DFT results

Pb3SSe2 [P-3m1], (11-20) surface, 4.3 Å film | DFT (PBE) | theoretical E_g (direct): 1.804 eV
orthorhombic Zn₂SeS [Pmn2₁], (100) facet, 7.8 Å film | PBE+U | theoretical E_g (direct): 2.696 eV
monoclinic AuTeI [P2₁/c] | HSE06@PBE | theoretical E_g (direct): 1.618 eV [lab value: optical gap = 0.9 eV (approximate value, spectral reflectance)]
rock-salt magnesium oxide, (001) facet, 8.4 Å film | DFT (r2SCAN) | theoretical E_g (direct): 4.245 eV [lab value: bulk MgO (magnesia, Fm-3m): band gap = 7.8 eV]
Bi4S3Te3 [Cm] | hybrid DFT (HSE06) | theoretical E_g (direct): 0.843 eV [lab value: Bi2Te1.5S1.5 (alloy, R-3m): band gap = 0.2 eV (ARPES at 10-80 K)]
InGaS2 [Pmn21], (100) surface, 3.8 Å film | HSE06@PBE | theoretical E_g (direct): 2.016 eV
scheelite lanthanum niobate, (001) facet, 5.9 Å film | DFT-LDA | theoretical E_g (direct): 4.127 eV [lab value: bulk LaNbO4 (monoclinic fergusonite, C2/c): band gap = 4.35 eV (powder, UV-vis diffuse reflectance)]
monoclinic ZrPtP₂F₂ [Pm] | DFT (r2SCAN) (remark: doubtful: the gap is so narrow that the bands may be crossed or inverted) | theoretical E_g (direct): 0.437 eV
Ge3Si2C [Imm2], (100) surface, 3.6 Å film | DFT (r2SCAN) | theoretical E_g (direct): 1.319 eV
indium antimonide, (110) thin film, about 9 Å thick | DFT (PBEsol) | theoretical E_g (direct): 0.695 eV
rhombohedral CuYOS [R3m] | HSEsol | theoretical E_g (direct): 2.156 eV
BN [F-43m], (110) surface, 19.1 Å film | HSE06@PBE | theoretical E_g (direct): 4.571 eV [lab value: BN (hexagonal (layered), P63/mmc): smallest direct gap = 6.42 eV (film, 300 K, photocurrent excitation spectroscopy)]
orthorhombic Ga₄AlSb₅ [Imm2], (100) facet, 8.8 Å film | DFT-LDA | theoretical E_g (direct): 0.659 eV [lab value: Al0.2Ga0.8Sb (alloy, F-43m): band gap = 0.94 eV (300 K, cast ingot, p-type 8.6e17 to 2.8e18 cm-3, optical)]
orthorhombic GaAl₂AsSb₂ [Imm2], (010) facet, 6.4 Å film | rSCAN | theoretical E_g (direct): 0.641 eV
Na4OBr2 [I4/mmm], (001) surface, 7.3 Å film | HSE06@PBE | theoretical E_g (direct): 3.772 eV
zinc-blende gallium nitride, (110) facet, 11.1 Å film | HSE06@PBE | theoretical E_g (direct): 2.823 eV [lab value: bulk GaN (zincblende, F-43m): band gap = 3.3 eV (0 K)]
rhombohedral SnSiGe₂ [R3m], (11-20) facet, 4.1 Å film, hydrogen-capped | PBE+D3(BJ) | theoretical E_g (direct): 2.103 eV
B1 cesium chloride | PBE+D3 | theoretical E_g (direct): 4.894 eV [lab value: CsCl (Pm-3m): band gap = 8.1 eV]
LiZnPS4 [I-4] | HSE06@PBE | theoretical E_g (direct): 4.245 eV
tetragonal Cd₃F₂Br₄ [I4/mmm], (100) facet, 11.9 Å film | DFT-LDA | theoretical E_g (direct): 1.790 eV
monoclinic SnGeTe₂ [Cm], (010) facet, 10.7 Å film | HSE06@PBE | theoretical E_g (direct): 0.947 eV
InGaAlAs3 [Imm2], (100) surface, 4.1 Å film | DFT (PBEsol) | theoretical E_g (direct): 1.422 eV
3R-MoSe2 [R3m], sheet, 4 layers | rev-vdW-DF2 | theoretical E_g (direct): 1.330 eV [lab value: bulk MoSe2 (2H, P63/mmc): smallest direct gap = 1.6 eV]
trigonal MoSeTe [P3m1], two-dimensional crystal, 2 layers | PW91 | theoretical E_g (direct): 0.839 eV